First-principles data

crystal	symmetry	system	lab value	theory	remark	result
Ca2Au3Zn6	P-62m	(10-10) surface, 19.8 Å film	-	r2SCAN+SOC	doubtful	average DOS within approximately ±0.2 eV of the Fermi level 0.386 states/eV per atom
orthorhombic WTiO4(100) slab	P21212, #18	11.6 Å thin film	-	LDA	-	workfunction 5.56 eV
C15 Laves phase TaV2	-	Mg_V, 1 of 16 replaced	-	PBEsol+DMFT	-	maximum dynamically screened moment of a d shell in the paramagnetic state 0.203 μB; instantaneous d-shell moment (maximum over sites) 1.893 μB
SrO2	Cmcm	Na substituting for Sr, 1 in 16	-	PBEsol	-	net spin magnetization integrated over the cell 0.961 μB; max. atomic spin moment ms 0.098 μB
MoIr8	I4/mmm	(100) surface, 12.2 Å film	-	SG4	-	average DOS within approximately ±0.2 eV of the Fermi level 1.053 states/eV per atom
tetragonal Rh8In(100) slab	I4/mmm, #139	8.1 Å thin film	-	PBEsol	-	surface energy per unit area 2.62 J m-2
tetragonal PtPd9Bi2	P4/mmm, #123	V_Pd⁰ (site 3 of 4), 24 atoms per supercell	-	HSE06	-	average DOS within approximately ±0.4 eV of the Fermi level 0.538 states/eV per atom
rhombohedral ordered Ba0.5Sr0.5Cd0.5Hg1.5	R3m, #160	-	-	r2SCAN	-	cell volume per atom 29.0 Å³ per atom
tetragonal ordered In0.6Ga0.4P0.8As0.2	I-4m2, #119	Zn_In (next to 2 As and 2 P), 1 of 9 replaced	-	HSE06	-	calculated largest Eg near the Fermi energy 1.336 eV; calculated gap between the highest occupied and lowest unoccupied levels 0.000 eV
hexagonal SrPdP(11-20) slab	P-6m2, #187	8.2 Å thin film	-	LDA	-	workfunction 3.69 eV
monoclinic Mg2V2O7	C2/c, #15	Ca_Mg, 1 of 8 replaced	-	r2SCAN	-	calculated largest Eg near the Fermi energy 3.457 eV; calculated gap between the highest occupied and lowest unoccupied levels 3.457 eV
monoclinic GaAl3N3As	Pm, #6	-	-	PBEsol	-	average DOS within approximately ±0.4 eV of the Fermi level 0.073 states/eV per atom
monoclinic Cd2HgSeTe2	Cm, #8	N_Se, 1 of 6 replaced	-	HSE06	-	calculated largest Eg near the Fermi energy 0.688 eV; calculated gap between the highest occupied and lowest unoccupied levels 0.000 eV
hexagonal PtNi2Cu3(11-20) slab	P-6m2, #187	7.7 Å thin film	-	r2SCAN	-	workfunction 4.64 eV
tetragonal ordered GaP0.25As0.75	P-4m2, #115	N_P, 1 of 4 replaced	-	PET-OMAD-S (machine-learned potential)	-	energy of substitution 0.98 eV
triclinic Pb2TeO5	P-1, #2	-	-	M06-SX	-	calculated largest Eg near the Fermi energy 3.370 eV; calculated gap between the highest occupied and lowest unoccupied levels 3.370 eV
hexagonal CoNi	P-6m2, #187	-	CoNi (alloy, Fm-3m): ordered moment 1.8 μB (for Co, neutron diffuse scattering)	optPBE-vdW	-	average DOS within approximately ±0.4 eV of the Fermi level 1.141 states/eV per atom; spin polarization around the Fermi energy -69.52 %; max. atomic spin moment ms 1.639 μB
Sr2FeAuO6	R-3	-	-	r2SCAN	not the ground state	max. atomic spin moment ms 3.808 μB
tetragonal CaLaCo4As4(101) slab	P4/mmm, #123	14.8 Å thin film	-	LDA	doubtful: it includes the strain energy of another functional's geometry	surface energy per unit area 1.36 J m-2
tetragonal MgTi2Ga2	P4/mbm, #127	-	-	PBEsol	-	calculated energy gap 0.00 eV
orthorhombic Cs2GeF2Br2Cl2	Fmmm, #69	-	-	HSE06	-	calculated energy gap 4.04 eV
CaYPt2	Fm-3m	(110) surface, 7.3 Å film	-	PBEsol	-	average DOS within approximately ±0.2 eV of the Fermi level 0.507 states/eV per atom
rhombohedral ordered Sn0.4Ge0.6Se0.4Te0.6(11-20) slab	R3m, #160	8.3 Å thin film	-	HSE06	-	calculated energy gap 1.08 eV
CaPdCd	Pnma	-	-	PBEsol	-	calculated energy gap 0.00 eV
cubic SrYPb6	Fm-3m, #225	-	-	LDA	-	ΔEf -0.42 eV per atom
Ti3Fe2Pd	-	slab model of the (110) surface, thickness ≈ 8 Å, indices referred to the ordered cell, Ru substituted for the outermost Fe	-	HSE06	-	average DOS within approximately ±0.2 eV of the Fermi level 0.524 states/eV per atom
cubic ScZrRuFe(110) slab	F-43m, #216	4.5 Å thin film	-	PBEsol	-	surface energy per unit area 2.04 J m-2
V2Co2Zn	P4/mbm	neutral Zn vacancy, 30-atom cell	-	HSE06	-	average DOS within approximately ±0.4 eV of the Fermi level 0.450 states/eV per atom
rhombohedral ordered WS1.5Se0.5	R3m, #160	-	-	r2SCAN+D3(BJ)	-	calculated energy gap 0.98 eV
monoclinic InAt3	C2/m, #12	free-standing 2D crystal, 2 monolayers	-	LDA	-	ionization potential 5.99 eV
monoclinic ordered In0.5Al0.5S(110) slab	C2/m, #12	5.1 Å thin film	-	PBEsol	-	electron affinity 2.86 eV
triclinic Ba2LaRuO6	P-1, #2	Y_Ba, 1 of 6 replaced	-	HSE06	not the ground state; doubtful: it includes the strain energy of another functional's geometry	energy of substitution -0.97 eV